| compound | symmetry | system | lab value | theory | remark | result |
|---|---|---|---|---|---|---|
| CoSn4 | P4/nbm | (001) in-plane biaxial strain of +1% | - | r²SCAN | doubtful | volume 23 Å³/atom |
| In2Si2P3Br3 | - | sheet, on the lattice of Al2Si2P3Br3 | - | GLLB-SC | - | calculated smallest direct gap 2.469 eV |
| LaFeO3 | R-3c | moments aligned ↑↑↓↓ | LaFeO3 (orthorhombic perovskite, Pnma): ordered moment 4.6 μB (for Fe) | PBEsol | - | density of states within about 0.4 eV of the Fermi level 0.639 states/eV per atom; largest spin moment on one atom 2.515 μB |
| ScNbMnFe | F-43m | - | - | PBEsol | - | lowest optical phonon at the zone centre (negative if imaginary) 204.9 cm⁻¹ |
| Ag6PO5Br | F-43m | - | - | SG4 | - | lowest optical phonon at the zone centre (negative if imaginary) -53.67 cm⁻¹ |
| ordered ZnS0.5Se0.25Te0.25 | I-42m | - | - | Stillinger-Weber (force field) | - | volume 23 Å³/atom |
| Re2Co3Zn | P-3m1 | - | - | PBEsol | doubtful: this method may have relaxed the cell to another structure than the given one | formation energy 0.1 eV/atom |
| Al3B4N4P3 | Imm2 | - | - | OFR2 | doubtful: it includes the strain energy of another functional's geometry | formation energy -0.4 eV/atom |
| Sc3Ir2Zn | P4/mmm | - | - | PET-OMat-S (machine-learned potential) | - | lowest optical phonon at the zone centre (negative if imaginary) 84.50 cm⁻¹ |
| BaPb2Te3 | P-3m1 | (0001) in-plane biaxial strain of +1% | - | PBEsol | - | hole mass (harmonic mean over directions) 0.276 m_e; median energy of the optical transitions 2.767 eV; energy relative to the unstrained cell 1.030 meV/atom; mean in-plane stress, positive in tension 0.481 GPa |
| In6IrTeSe | P-62c | - | - | PET-MAD-S 1.6 (machine-learned potential) | without LO-TO splitting | highest zone-center phonon 160 cm-1 |
| V2GaC | P63/mmc | -0.5% uniaxial strain along [1-100] | - | PBEsol | - | density of states within about 0.2 eV of the Fermi level 0.560 states/eV per atom; energy relative to the unstrained cell 0.288 meV/atom; uniaxial stress, positive in tension -1.550 GPa |